Calculated properties

Crystal	Symmetry	Case	Theory	Remark	Result	measured
TiTa2V3N6	P3m1, no. 156	-	PET-OMat-S (machine-learned potential)	-	lowest ω_opt(Γ) (< 0 if imaginary) 72.49 1/cm	-
IrPd2Zn	I4/mmm, no. 139	-	DFT (PBEsol)	-	ρ(300 K) 38 uOhm cm	-
GaAlO2	R-3m	+2.4% uniaxial strain along [1-100]	DFT (PBEsol)	-	DOS within ~0.2 eV of EF 0.031 states/eV per atom; strain energy Es 5.451 meV atom⁻¹; uniaxial stress (tension positive) 6.828 GPa	-
ZrTiMo	I4mm, no. 107	-	DFT (r2SCAN)	-	DOS within ~0.2 eV of EF 1.374 states/eV per atom; avg. Fermi velocity vF 2.619 10⁵ m/s; direction-averaged Drude plasma frequency 4.185 eV; in-plane Drude plasma frequency 4.594 eV; bare c-axis plasma frequency ωp,c 3.214 eV; bulk resistivity × MFP, directional mean 8.332 10⁻¹⁶ Ω m²	-
Au5Ni	P4/mmm	on the lattice of Pt5Ni	PET-OMat-S (machine-learned potential)	without LO-TO splitting	highest optical phonon frequency at Γ 266 1/cm	-
ordered W0.75Mo0.25	Pmm2, no. 25	-	r2SCAN+rVV10+SOC	-	atomic volume 16 Å³ per atom	-
InGa7Se6S2	P3m1, no. 156	at 1.5 GPa	r2SCAN+D3(BJ)	-	lowest ω_opt(Γ) (< 0 if imaginary) 16.43 1/cm	-
Mg5Au	P4/mmm, no. 123	-	MACE-MPA-0 (machine-learned potential)	-	Hill-averaged shear modulus GH 15.94 GPa; Hill-averaged Young's modulus 42.39 GPa; single-crystal elastic constant C11 58.87 GPa; single-crystal elastic constant C12 31.93 GPa; single-crystal elastic constant C13 38.31 GPa; single-crystal elastic constant C33 42.55 GPa	-
AuMgBi	R-3m, no. 166	-	DFT (r2SCAN)	-	DOS within ~0.2 eV of EF 0.429 states/eV per atom; Hill-averaged shear modulus GH 14.62 GPa; Hill-averaged Young's modulus 40.67 GPa; Poisson's ratio νH in the Hill approximation 0.391; polycrystalline longitudinal sound velocity 2.928 km s⁻¹; S-wave velocity of the polycrystalline material 1.240 km s⁻¹	-
Mg4Hg3O7	I4/mmm, no. 139	-	OFR2	-	theoretical energy gap 0.0 eV	-
PtCoO2	R-3m, no. 166	+1.5% biaxial strain in the (10-10) plane	r2SCAN+SOC	-	strain energy Es 7.959 meV atom⁻¹; average of the two in-plane principal stresses (tension taken as positive) 8.161 GPa	-
NiAu2AgIn	P3m1, no. 156	-	PET-OMat-S (machine-learned potential)	-	formation energy from the elements 0.0 eV/atom	-
Li2YO6I	R-3, no. 148	-	SevenNet-0+D3(BJ) (machine-learned potential)	-	Hill-averaged shear modulus GH 51.37 GPa; Hill-averaged Young's modulus 132.0 GPa; single-crystal elastic constant C11 182.9 GPa; single-crystal elastic constant C12 57.91 GPa; single-crystal elastic constant C13 72.84 GPa; single-crystal elastic constant C33 147.9 GPa	-
SnSi6C	P3m1, no. 156	-	mBEEF	-	atomic volume 19 Å³ per atom	-
As3O4I	P4/mmm, no. 123	-	LAK	doubtful: it includes the strain energy of another functional's geometry	formation energy from the elements -0.7 eV/atom	-
chalcopyrite CdGeP2	I-42d	-0.5% uniaxial strain along [001]	DFT (r2SCAN)	-	theoretical energy gap 1.3 eV	unstrained CdGeP2 (chalcopyrite, I-42d): band gap = 1.72 eV (298 K, direct)
InGaZnO4	R3m, no. 160	-	vdW-DF3-opt2	-	theoretical energy gap 1.1 eV	InGaZnO4 (R-3m): band gap = 3.27 eV (powder, optical gap)
LaTaO4	C2/c, no. 15	-	DFT (PBEsol)	without LO-TO splitting	highest optical phonon frequency at Γ 784 1/cm	LaTaO4 (P21/c): highest zone-centre phonon = 832 cm⁻¹ (polycrystal, 97.5% dense, infrared reflectivity fit)
MoCl3	R-3c, no. 167	-	DFT (r2SCAN)	-	unit cell dimension a 6.119 Å; unit-cell edge length c 16.70 Å; mass per unit volume 3.721 g cm⁻³; ⟨dNN⟩ 2.454 Å	MoCl3 (phase not stated): density = 3.714 g/cm³ (298 K)
B7P2As3Sb2	R3m, no. 160	+2.4% biaxial strain in the (11-20) plane	DFT (r2SCAN)	without LO-TO splitting	highest optical phonon frequency at Γ 730 1/cm	-
GaB4P4Sb	Imm2, no. 44	-	DFT (PBEsol)	-	lowest ω_opt(Γ) (< 0 if imaginary) 97.39 1/cm	-
Ru4ZrGe3	Im-3m, no. 229	-	DFT (r2SCAN)	-	formation energy from the elements -0.4 eV/atom	-
Ti2GaN MAX phase	-	-	DFT (r2SCAN)	-	mass per unit volume 5.782 g cm⁻³; ⟨dNN⟩ 2.252 Å; unit cell dimension a 2.997 Å; unit-cell edge length c 13.25 Å; average of the 12 shortest interatomic distances from the Ga site 2.882 Å	density = 5.75 g/cm³ (hexagonal, calculated from lattice parameters), a = 3 Å (hexagonal)
Cs2H2FI3	Fmm2, no. 42	-	DFT (r2SCAN)	without LO-TO splitting	highest optical phonon frequency at Γ 3276 1/cm	-